Computed values

Formula	Space group	System	Theory	Remark	Result	observed
Lu-doped layered hexagonal GaN (16.7% of cation sites, layers held flat)	-	lattice-matched in plane to wurtzite (0001), biaxially strained by -1%, one SQS supercell (Ga₄₀Lu₈N₄₈)	DFT-LDA	not checked against measurements	lattice constant a 3.205 Å; lattice constant c 5.143 Å	-
HfB₁₂	Fm3̄m	-	r2SCAN meta-GGA	-	lattice constant a 7.372 Å	a = 7.377 Å
anatase TiO2 with 1 Si for Ti in 16 formula units	-	stress-free, space group P-4m2, the ideal anatase cell's axes a ≤ b	DFT-LDA	not checked against measurements	lattice constant a 3.722 Å; lattice constant b 3.722 Å; lattice constant c 9.431 Å; volume per formula unit 32.67 Å³	-
weberite-type Ag₂Te₂O₇	-	setting with a shortest and b longest	r2SCAN meta-GGA	-	lattice constant a 7.301 Å; lattice constant b 10.229 Å; lattice constant c 7.576 Å	a = 7.266, b = 10.143, c = 7.602 Å (on the paper's own axes)
perovskite BaTiO₃ with 1 Ti replaced by Hf in a supercell of 8 formula units	-	unstressed R3m structure, pseudo-cubic axes ordered a ≤ b ≤ c	r2SCAN+rVV10	not checked against measurements	lattice constant a 4.028 Å; lattice constant b 4.028 Å; lattice constant c 4.028 Å; volume per formula unit 65.35 Å³; mean bond angle at the anions that join octahedra 172.9 degrees; largest deviation of a cell angle from 90° 0.1 degrees	-
CaZrO₃ (perovskite)	-	(001) film at +3% biaxial strain, space group Cc, pseudocubic axes a ≤ b	DFT-LDA	not checked against measurements	lattice constant a 4.073 Å; lattice constant b 4.073 Å; lattice constant c 3.927 Å; volume per formula unit 65.09 Å³; mean bond angle at the anions that join octahedra 146.2 degrees; largest deviation of a cell angle from 90° 1.6 degrees	-
anatase-type TiO₂ with 1 Be on the Ti sublattice and 1 Be in interstitial positions per 8 formula units	-	space group P1, fully optimized lattice, most stable atomic arrangement found, axes referred to ideal anatase with a ≤ b	r2SCAN+rVV10	not checked against measurements	lattice constant a 3.768 Å; lattice constant b 3.799 Å; lattice constant c 9.493 Å; volume per formula unit 33.97 Å³; largest deviation of a cell angle from 90° 0.9 degrees	-
Ag₅Sr	P6/mmm	-	RPBE	-	lattice constant a 5.8522 Å; lattice constant c 4.7369 Å	a = 5.68, c = 4.62 Å (D2d)